Simulation summary

Pd5GaAs (P4/mmm, no. 123), (001)-oriented surface; r²SCAN; surface energy 1.53 J/m2
CsWCl6 (C2/c, no. 15); r²SCAN; volume 29.6 Å³/atom; vs observed: volume 28.68 Å³/atom (diffraction)